Formula, Space group, Case, Method, Remark, Result, observed
Li₂HCl, R-3m, -, GGA-PBEsol, -, calculated band gap 3.89 eV, -
CaHfAs₂, R-3m, +1% (0001) biaxial strain, MACE-MPA-0 (machine-learned potential), -, V/N 23.2 Å3/atom, -
Hf3TiNb2N6, C2/m, "+3% uniaxial strain along [001], other dimensions held", GGA-PBE, -, density of states within about 0.4 eV of the Fermi energy 0.380 states/eV per atom; strain energy per atom 13.04 meV per atom; axial stress under uniaxial loading (tensile positive) 12.32 GPa, -
β-GeTe, -, -, AM05, -, calculated band gap 0.19 eV, "GeTe (R3m): optical gap = 0.8 eV (crystalline, approximate absorption edge, probably Burstein-shifted above the true gap)"
TiTeSe, P3m1, -, DFT-LDA, doubtful: it includes the strain energy of another functional's geometry, heat of formation -0.93 eV/atom, -
HfPtS₂Se₂, Pm, -, SevenNet-0+D3(BJ) (machine-learned potential), -, softest optical mode frequency at q = 0 (negative if unstable) 39.67 1/cm, -
KGaGeO4, P63, on the lattice of KGaSiO4, HSE06@PBE, -, calculated minimum direct energy gap 5.323 eV, -
ordered Sn₀.₅Si₀.₅O₂, P2₁/c, at 4 gigapascals, HSE06@PBE, -, calculated band gap 4.17 eV, -
cubic Sr₂ZnMoO₆, -, +1% uniaxial deformation along [001], HSE03, -, calculated minimum direct energy gap 3.516 eV, -
Li₂VCrO₄, C2/m, -, r²SCAN, -, highest spin magnetic moment among all atomic sites 2.763 μB, -
ScInNb₂O₈, P2, [001]–[010] shear strain: +3%, GGA-PBE, -, CBM effective mass 1.86 m0, -
AlN, -, -, MACE-MPA-0 (machine-learned potential), without LO-TO splitting, maximum zone-center phonon frequency (no LO-TO splitting) 722 1/cm, "AlN (F-43m): highest zone-centre phonon = 646 cm⁻¹ (film, infrared spectroscopic ellipsometry)"